HSE06+D3(BJ) run on ordered CrS1.5Se0.5 [P3m1, #156] finished: computed minimum direct energy gap = 0.831 eV
PBEsol run on A15 V3Sn [Pm-3n], -1.5% biaxial strain in the (111) plane, other dimensions held (remark: doubtful: the average over energy may be far from the value at the Fermi level itself, and can even change the other way) finished: density of electronic states g(E) within roughly 0.2 eV on either side of the Fermi level = 1.569 states/eV per atom
HSE06 run on GaIn5P4Sb2 [Pmm2, #25] finished: computed band-gap energy = 0.56 eV
rVV10 run on COSe [R3m, #160], (10-10) in-plane biaxial strain of +4.5%, no out-of-plane cell relaxation (remark: without LO-TO splitting) finished: highest optical phonon frequency at Γ = 1916 cm^-1
r²SCAN run on Ti5RuFe4 [P4/mmm], +1.6% uniaxial strain along [110] finished: a-axis length = 2.983 Å, c-axis lattice parameter = 14.79 Å, mass per unit volume = 7.111 g cm⁻³, mean nearest-neighbour (NN) spacing = 2.551 Å, shortest Ru–X distance (X in the first shell) = 2.602 Å, maximum first-shell bond length around ruthenium = 2.641 Å
HSE06+D3 run on C4H5Br3O3 [P-1, #2], at a pressure of 6 GPa finished: mass per unit volume = 3.494 g cm⁻³, mean nearest-neighbour (NN) spacing = 1.296 Å, mean distance between the Br site and its first-shell neighbors = 1.919 Å
PET-OMat-S (machine-learned potential) run on IrFeLaSi2 [C2, #5] finished: G_H = 85.29 GPa, E_Hill = 208.7 GPa, frequency of the highest optical mode at Γ in the computed cell = 400.6 cm^-1, energy relative to the I-4m2 ordering = -2.280 meV/atom, Poisson's ratio (Hill) = 0.224, longitudinal sound velocity v_l (polycrystalline) = 5.274 km/s
rev-vdW-DF2 run on SO2 [Aea2, #41], at a pressure of 6 GPa finished: average volume per atom = 13.4 Å3/atom [experiment: SO2 (Aea2) at ambient pressure: volume 18.45 Å³/atom (143 K, diffraction)]
rMS-RPBEl run on Au2Co7 [P-31m, #162] finished: magnetic moment = 1.39 μB/atom
SevenNet-0 (machine-learned potential) run on BiAu3Na2RbAs [R3m, #160] (remark: doubtful: it relaxed to a cell whose proportions differ from the given one's by over 8%) finished: average volume per atom = 28.1 Å3/atom
PBEsol run on LaCo6As2 [P4/mmm] finished: density of electronic states g(E) within roughly 0.2 eV on either side of the Fermi level = 0.900 states/eV per atom, electron spin polarization in an energy window around E_F = -53.66 %, largest on-site spin moment = 1.843 μB, E_MAE (easy axis > 0) = -0.086 meV/atom, MCA energy density (+ easy axis, − easy plane) = -0.985 MJ/m³, local orbital moment on the most magnetic species = 0.056 μB
OFR2 run on AlPt6Cr [P4/mmm, #123], with the lattice vectors of CrPt6In finished: magnetic moment = 0.35 μB/atom
PET-MAD-S 1.6 (machine-learned potential) run on Bi2Sc2Rb2S [I4/mmm, #139] finished: average volume per atom = 33.4 Å3/atom
r²SCAN run on Ni3Pt2Mo3Mn2 [P4/mmm, #123], (110) plane strained biaxially by -1% (remark: doubtful) finished: density of electronic states g(E) within roughly 0.2 eV on either side of the Fermi level = 0.727 states/eV per atom, electron spin polarization in an energy window around E_F = -3.27 %, largest on-site spin moment = 3.892 μB, average in-plane stress (tensile positive) = -2.914 GPa
PBEsol run on Fe5BGe2 [I4/mcm, #140], (100) plane strained biaxially by +1% finished: density of electronic states g(E) within roughly 0.4 eV on either side of the Fermi level = 0.901 states/eV per atom, electron spin polarization in an energy window around E_F = -55.28 %, largest on-site spin moment = 2.022 μB, energy difference ΔE with respect to the unstrained lattice = 1.816 meV/atom, average in-plane stress (tensile positive) = 2.864 GPa
HSE06 run on Cu2YbBaSe2F2 [P4mm, #99], with the lattice vectors of BaEuCu2Se2F2 finished: reflectance at 589 nm = 20.44 %, real refractive index (589 nm) = 2.650, optical extinction coefficient at a wavelength of 589 nm = 0.000, real refractive index (193 nm) = 2.174, optical extinction coefficient at a wavelength of 193 nm = 1.229